LDA against the same structure predicts that LiFeSi2O6 (P21) (compare: structure) has a LDA energy above the lower-energy polymorph in the trial report of 106 meV/atom.

r2SCAN+rVV10 predicts that rubidium scandium titanium oxide (RbScTiO4) (P21/m) has a density of 3.76 g/cm^3 and a cohesive energy of the solid of 6.30 eV/atom.

DFT-r2SCAN gives cesium niobium telluride (CsNbTe3) (C2221) a density of 5.43 g/cm^3, an energy above the lowest-energy combination of other phases of 2 meV/atom, a cohesive energy of the solid of 3.58 eV/atom and a density of states at the Fermi energy of 0.26 per eV per atom.

r2SCAN+U gives Tl2Mn(H2P2O7)2(O2) (C2/m) (remark: the magnetic order is undecided) a magnetic moment per atom of 0.11 μB per atom.

r2SCAN+rVV10 predicts that mercury selenide (HgSe) (P42/m) has a magnetic moment per atom of 0.00 μB per atom.

DFT-r2SCAN predicts that hafnium tantalum osmium boride (HfTaOs6B) (P4/mmm) has a volume per atom of 14.3 Å^3/atom.

r2SCAN+rVV10 gives BiP6F3 (P-1) a volume per atom of 17.6 Å^3/atom.

r2SCAN+U gives Na3Co2O5 (P21/m) a formation enthalpy of -1.44 eV/atom.

r2SCAN+U gives Li2Ni3RuO8 (Cm) a largest site-resolved magnetic moment of 1.86 Bohr magnetons, a μ_0M_s of 0.17 T and an energetic preference for ferromagnetism over the lowest-lying alternative ordering of -63 meV per magnetic atom.

r2SCAN, with a core hole predicts that KAlSiS4 (I222) (element: S) has an average S 2p3/2 binding energy (core-hole method) of 160.91 eV and a largest S 2p3/2 core-level shift between any two sites of 0.00 eV.

DFT-r2SCAN gives Sr3Bi2Mn2O9 (Fmm2) a density of 6.72 g/cm^3, an energy above the lowest-energy combination of other phases of 80 meV/atom, a cohesive energy of the solid of 4.86 eV/atom and a density of states at the Fermi energy of 0.11 per eV per atom.

G₀W₀@r2SCAN gives calcium magnesium silicide (CaMgSi) (Pnma) a lowest direct r2SCAN+G0W0 bandgap of 0.56 eV and a difference between the direct and fundamental band gaps (G0W0 from r2SCAN) of 0.07 eV. In the lab, it shows a band gap of 0.26 eV (photoemission).

DFT-r2SCAN predicts that intermetallic Li6SmRh (P4mm) has a density of 2.93 g/cm^3, an energy above the lowest-energy combination of other phases of 45 meV/atom and a density of states at the Fermi energy of 0.44 per eV per atom.

r2SCAN+D4 predicts that N4H9I3 (R3m) has a calculated minimum direct band gap of 1.96 eV.

r2SCAN+rVV10 gives SrCr(BO3)2 (R-3) a formation enthalpy of -2.69 eV/atom.

DFT-r2SCAN predicts that ordered Ga0.6Al0.4As (Cm) has a volume per atom of 22.8 Å^3/atom.

DFT-r2SCAN predicts that L12 Fe3Ga has a magnetic moment per atom of 1.82 μB per atom.

DFT-r2SCAN gives gadolinium iridium boride (GdIr4B) (Cmmm) a volume per atom of 15.3 Å^3/atom.

DFT-HSE06 predicts that silver mercury indium selenide (AgHg2InSe4) (I-42m) has a calculated bandgap of 0.36 eV.

DFT-PBE predicts that LiRh4Al8 (I4/mmm) has a calculated bandgap of 0.00 eV.

DFT-r2SCAN predicts that T2-MgAl2C2 has a density of 2.99 g/cm^3 and an energy above the lowest-energy combination of other phases of -38 meV/atom.

DFT-HSE06 gives TlGa4AsP4 (P1) a calculated bandgap of 1.81 eV.

DFT-PBEsol predicts that szomolnokite (FeSO4·H2O) (C2/c) has a formation enthalpy of -1.24 eV/atom. As measured, it has a formation enthalpy of -297.3 kcal/mol for FeSO4(H2O), or -1.432 eV/atom (szomolnokite).

DFT-r2SCAN gives GdPa4N5 (P4/nmm) a formation enthalpy of -1.77 eV/atom.